{"compound": "zinc silicon nitride", "space_group": "P3m1", "system": "Cu-on-Zn substitution (Cu_Zn), site fraction 1/9", "method": "LDA", "total spin moment ms of the cell [Bohr magnetons]": 1, "maximum local spin moment [Bohr magnetons]": 0.311}
{"compound": "Cu3Au-type Pt3Pb", "system": "Al-on-Pb substitution (Al_Pb), site fraction 1/8", "method": "PET-OMAD-S (machine-learned potential)", "substitution energy [eV]": -2.30}
{"compound": "HfSTe", "space_group": "P3m1", "system": "two-dimensional crystal, 2L", "method": "LDA", "remark": "doubtful", "workfunction [eV]": 5.23}
{"compound": "B27 titanium monosilicide", "system": "(001) slab, slab thickness = 10.0 Å", "method": "PBE", "average nearest-neighbor distance [Å]": 2.468, "separation of the film's two opposite outermost atomic planes [Å]": 9.196, "shortest nearest-neighbor distance [Å]": 2.381}
{"compound": "zinc blende cadmium sulphide", "system": "Se-on-S substitution (Se_S), site fraction 1/16", "method": "HSE06@PBE", "calculated widest DOS gap near the Fermi level EF [eV]": 1.838, "calculated HOMO-LUMO gap [eV]": 1.838, "measured": "undoped CdS (sphalerite, F-43m): band gap 2.42 eV (298 K)"}
{"compound": "WTi3C4", "space_group": "R-3m", "method": "PBEsol", "lattice parameter a [Å]": 3.040, "c lattice constant [Å]": 29.93}
{"compound": "Mo", "space_group": "Im-3m", "method": "LDA", "volume per atom [Å3/atom]": 15.2, "measured": "volume 15.58 Å³/atom (diffraction)"}
{"compound": "alpha-tungsten(VI) oxide", "space_group": "P4/nmm", "method": "r2SCAN0", "calculated band gap [eV]": 2.68, "measured": "WO3 (γ, monoclinic I): band gap 2.6 eV (298 K)"}
{"compound": "TaMoSe2Te2", "space_group": "P-6m2", "system": "Cl-on-Te substitution (Cl_Te), site fraction 1/8", "method": "rev-vdW-DF2", "electronic density of states near the Fermi level (within about 0.4 eV) [states/eV per atom]": 0.388}
{"compound": "RuNi", "space_group": "R-3m", "method": "SCAN", "electronic density of states near the Fermi level (within about 0.4 eV) [states/eV per atom]": 1.231}
{"compound": "Tl2ClI", "space_group": "Amm2", "system": "sheet, 1 layer", "method": "rev-vdW-DF2", "enthalpy of formation [eV/atom]": -0.85}
{"compound": "Ta2NbN3", "space_group": "P-62m", "system": "(10-10) surface, 13.5 Å film", "method": "PBEsol", "specific surface energy [J/m²]": 3.56}
{"compound": "GdPtBi", "space_group": "F-43m", "method": "SevenNet-0+D3(BJ) (machine-learned potential)", "volume per atom [Å3/atom]": 25.0}
{"compound": "WNbSi4", "system": "thin film exposing the (001) face, ~12 Å thick", "method": "SCAN", "electronic density of states near the Fermi level (within about 0.2 eV) [states/eV per atom]": 0.344}
{"compound": "Ga3Al2P4As", "space_group": "Cm", "system": "(010) slab, slab thickness = 3.9 Å", "method": "PBEsol", "ionisation energy [eV]": 5.67}
{"compound": "norsethite BaMgC2O6", "space_group": "R-3m", "system": "(11-20) slab, slab thickness = 7.5 Å", "method": "r2SCAN", "calculated minimum direct band gap [eV]": 4.443}
{"compound": "TaW2Mo3", "space_group": "Cmm2", "method": "PBEsol", "electronic density of states near the Fermi level (within about 0.2 eV) [states/eV per atom]": 0.469}
{"compound": "GaAlSb2", "space_group": "R3m", "system": "(11-20) surface, 4.4 Å film", "method": "RPBE", "remark": "doubtful: it includes the strain energy of another functional's geometry", "specific surface energy [J/m²]": 0.32}
{"compound": "Hf2Si3C5", "space_group": "P3m1", "system": "P-on-C substitution (P_C) (site 5 of 5), site fraction 1/15", "method": "PBEsol", "substitution energy [eV]": -0.07}
{"compound": "MoNiP", "space_group": "P-62m", "system": "Sb-on-P substitution (Sb_P) (3-fold site), site fraction 1/9", "method": "r2SCAN", "electronic density of states near the Fermi level (within about 0.4 eV) [states/eV per atom]": 0.671}
{"compound": "ScBi2GaO6", "space_group": "R3", "system": "Ge-on-Bi substitution (Ge_Bi) (site 1 of 2), site fraction 1/8", "method": "MACE-MPA-0+D3(BJ) (machine-learned potential)", "substitution energy [eV]": 0.96}
{"compound": "BiSb5Te9", "space_group": "Cm", "system": "two-dimensional crystal, 1-layer", "method": "r2SCAN+D3(BJ)-ATM", "remark": "doubtful: it includes the strain energy of another functional's geometry", "enthalpy of formation [eV/atom]": -0.10}
{"compound": "B2 LaZn", "system": "(110) slab, slab thickness = 5.3 Å", "method": "PBE", "average nearest-neighbor distance [Å]": 3.077, "separation of the film's two opposite outermost atomic planes [Å]": 2.874, "shortest nearest-neighbor distance [Å]": 3.077}
{"compound": "NaAu2", "space_group": "Fd-3m", "system": "Zn-on-Au substitution (Zn_Au), site fraction 1/16", "method": "PBE", "lattice parameter a [Å]": 7.904, "average of the 6 shortest interatomic distances from the doping site [Å]": 2.686, "per-atom volume change ΔV/V0 [%]": -1.235}